Calculated properties

crystal	symmetry	system	method	remark	volume [Å³ per atom]	expt.
KBiHf2O6	Amm2	initial space group Cm	PBE	-	14.6	-
NaVSi2O6	C2/c	-	PBE+U	-	11.2	volume = 10.67 Å³/atom (296 K, diffraction)
vacancy-ordered double perovskite Cs2SnBr6	Fm-3m	-	LDA	-	32.3	-
NaHgCl2	P4/mmm	-	PBE	-	26.1	-
TiCoNi2Al2	Amm2	external pressure of 4 GPa	r2SCAN	-	12.1	-
MnFe5	P-3m1	-	PBEsol	-	10.8	-
rock-salt germanium(II) selenide	Fm-3m	-	PBE	-	22.9	GeSe (Pnma): volume = 22.91 Å³/atom (diffraction)
FeCuIr4Se8	F-43m	-	PET-OMat-S (machine-learned potential)	not the ground state	20.4	-
lanthanum digermanide	I4/mmm	-	PET-OMat-S (machine-learned potential)	-	26.8	-
TiTa3Co8	P3m1	uniaxially strained by +0.75% along [0001]	MACE-MPA-0 (machine-learned potential)	-	12.7	-
WC-type niobium(III) nitride	P-6m2	-	PBE	-	10.9	volume = 10.44 Å³/atom (diffraction)
Sc4InN5	I4/m	-	r2SCAN	-	11.7	-
CsKTeCl6	F-43m	+4.5% biaxial strain parallel to (111)	PBE	-	34.8	-
NbV3O8	P2/m	-	PBE	-	10.7	-
MoPt2-type VNi2	-	uniaxially strained by -2% along [100]	LDA	-	10.6	unstrained VNi2 (Immm): volume = 11.57 Å³/atom (diffraction)
GeSiO4	P6_3	-	PBEsol	-	16.6	-
TaNbC2	C2/m	-	PET-MAD-S 1.6 (machine-learned potential)	-	11.2	-
Pb2MgMoO6	C2/m	-	PBE	-	12.9	-
SnGe3O8	Cmmm	-	rigid-ion Morse (force field)	-	10.0	-
corundum-type gallia	-	-	PET-OMat-S (machine-learned potential)	-	10.1	Ga2O3 (C2/m): volume = 10.44 Å³/atom (273 K, diffraction)
Be2C	Fm-3m	+2.4% biaxial strain in the (110) plane	PBEsol	-	7.0	unstrained Be2C (Fm-3m): volume = 6.77 Å³/atom (diffraction)
AsSbSeTe2	Cm	-	PET-OMat-S (machine-learned potential)	doubtful: it relaxed to a cell whose proportions differ from the given one's by over 8%	31.7	-
LuPrSn6	P4/mmm	-	r2SCAN	-	26.0	-
Hf2TiVO8	Cm	+2.4% biaxial strain parallel to (001)	MACE-MPA-0+D3(BJ) (machine-learned potential)	-	13.8	-